Computed values

PET-OMat-S (machine-learned potential) gives hexagonal Al3CoGe2Sc3 (P-62m) a V/N of 17.1 Å³/atom.
DFT-r2SCAN gives MgNi2Te3 (P6322) (-0.8% biaxial strain in the (0001) plane) a V/N of 20.8 Å³/atom.
DFT-PBEsol gives rhombohedral AlInSb2 (R3m) ((0001) biaxial strain, ε = -1%) a V/N of 31.4 Å³/atom.
DFT-r2SCAN gives rhombohedral Cu7W6 (R-3m) (uniaxial strain ε = +3% along [1-100]) a V/N of 13.4 Å³/atom.
DFT (LDA) gives cubic AlH6LiTl2 (Fm-3m) a V/N of 11.3 Å³/atom.
DFT-PBEsol gives Sr2Sb3AsP2 (P1) a V/N of 27.6 Å³/atom.
DFT-PBEsol predicts that orthorhombic MoSiZr (Pnma) ((001) biaxial strain, ε = -0.75%) has a V/N of 16.4 Å³/atom.
r2SCAN+SOC gives antiperovskite Ba3SnO (Pm-3m) (-1.5% biaxial strain in the (001) plane) a V/N of 32.0 Å³/atom. As measured, unstrained Ba3SnO (Pm-3m) has a volume of 32.34 Å³/atom (diffraction).
DFT (LDA) gives cubic Mo (Fd-3m) a V/N of 15.6 Å³/atom. Experimentally, Mo (Im-3m) has a volume of 15.59 Å³/atom (diffraction).
TPSSh gives rhombohedral CaCl6Ti (R-3) a V/N of 26.8 Å³/atom.
DFT-PBEsol gives TaV2C2 (R-3m) a V/N of 10.9 Å³/atom.
DFT-PBEsol predicts that monoclinic H2Na2Te (C2/c) has a V/N of 19.5 Å³/atom.
r2SCAN+D3(BJ) predicts that C2N2Se3 (Pnma) has a V/N of 21.1 Å³/atom. Experiment gives it a volume of 21.32 Å³/atom (125 K, diffraction).
PBEsol+D3(BJ) gives triclinic C10H6Cl2N2S2 (P-1) (at 4 gigapascals) a V/N of 9.9 Å³/atom. When C10H6Cl2N2S2 (P-1) at ambient pressure is measured, the volume is 12.72 Å³/atom (153 K, diffraction).
vdW-DF-cx predicts that orthorhombic NbW (Cmmm) has a V/N of 16.6 Å³/atom.
SevenNet-l3i5 (machine-learned potential) gives monoclinic Co2CuPt2Ru2 (Pm) a V/N of 13.5 Å³/atom.
PBEsol+D3(BJ) predicts that hexagonal BiF3 (P6_3/mmc) (at 7.5 gigapascals) has a V/N of 11.9 Å³/atom. In experiments on BiF3 (Fm-3m) at ambient pressure, the volume is 12.09 Å³/atom (295 K, diffraction).
DFT-PBEsol gives V3WC4 (P4/mmm) a V/N of 9.2 Å³/atom.
DFT-r2SCAN gives orthorhombic BiTi2WZr4 (Amm2) a V/N of 20.8 Å³/atom.
r2SCAN+rVV10 predicts that C3H3BrN2Se3 (P21/m) has a V/N of 17.2 Å³/atom.
DFT-HSE06 predicts that beta-NiZn (Pm-3m) has a V/N of 11.8 Å³/atom. Experimentally, it has a volume of 12.30 Å³/atom (diffraction).
DFT-r2SCAN predicts that orthorhombic C7Si6Sn (Imm2) has a V/N of 11.0 Å³/atom.
r2SCAN+rVV10 predicts that monoclinic CdHg4MgSe2Te4 (C2) has a V/N of 29.5 Å³/atom.
N12 gives cubic AsErNi (F-43m) a V/N of 18.0 Å³/atom.